Simulation summary

Formula; Space group; Case; measured; Method; Remark; Theoretical E_gap [eV]
Ca2NI (11-20); R-3m; film thickness 3.8 Å; -; HSE06@PBE; -; 2.27
BC2N (1 1 0); P2221; film thickness 7.7 Å; bulk BC2N (phase not stated): band gap 2.0 eV; HSE06@PBE; -; 1.28
MnCrGa2; Fm-3m; (110) surface, 8.2 Å film; -; DFT-LDA; -; 0.00
Sn4Sr2PbBaO12; I4/mmm; -; -; r2SCAN meta-GGA; -; 2.03
Ga2TeSe; P-3m1; freestanding sheet, N = 2 layers; GaTe0.5Se0.5 (alloy, monoclinic, C2/m): band gap 1.8 eV (nanostructure, photoluminescence); HSE06@PBE; -; 1.69
ZnPtZr4 (1 0 0); C2/m; film thickness 21.4 Å; -; DFT-LDA; -; 0.00
In2CTe (11-20); R3m; film thickness 7.9 Å; -; GGA-PBEsol; -; 0.69
SnZrHf2Si4O16; P-4m2; -; -; PBE0; -; 5.81
SiGe (1 0 0); Pmma; 7.9-Å-thick slab passivated with hydrogen; Si0.5Ge0.5 (alloy, amorphous): optical gap 1.45 eV (film, hydrogenated a-Si,Ge:H, about 50 at.% Ge, glow discharge, Tauc plot); HSE06@PBE; -; 1.89
Al2O3 (11-20); R3m; film thickness 10.6 Å; bulk Al2O3 (phase not stated): band gap 8.7 eV; r2SCAN meta-GGA; -; 4.13
Zn6Te3S2Se; P-4m2; -; -; PBE+D3; -; 1.01
GaPN2O; Cm; -; -; mBJ; -; 4.74
marcasite FeS2 (0 1 0); Pnnm; film thickness 10.8 Å; -; GGA-PBE; doubtful; 0.32
AlGa2N3 (11-20); P3m1; film thickness 6.4 Å; AlGa2N3 (alloy, P63mc): band gap 4.09 eV (film, photoluminescence peak); HSE06 hybrid DFT; -; 2.97
W2Ti; P-3m1; -; -; DFT-LDA; -; 0.00
GeSi2N4 (0 1 0); P21/m; film thickness 4.5 Å; -; GGA-PBE; -; 0.58
La2O2Te; I4/mmm; -; -; GGA-PBE; -; 2.00
PbSiC2; P3m1; -; -; LAK; -; 1.08
orthorhombic BaF2; Pnma; -; BaF2 (fluorite, Fm-3m): band gap 10.59 eV (low temperature); GGA-PBEsol; -; 6.68
Al2InScN4 (1 1 0); Imma; film thickness 10.8 Å; -; GGA-PBE; -; 1.55
HfO2; -; (100) film, about 9 Å thick; -; HSE06 hybrid DFT; -; 4.61
hexagonal WSi2 (0001); -; film thickness 4.4 Å; WSi2 (hexagonal, P6222): band gap 0.4 eV (film, from temperature dependence of resistivity, resistivity versus temperature); rev-vdW-DF2; -; 0.00
GaAlN2; P3m1; (11-20) surface, 9.4 Å film; -; HSE06@PBE; -; 3.72
ZnHgMg2Te4; C2; -; -; PBEsol+D3(BJ); -; 1.55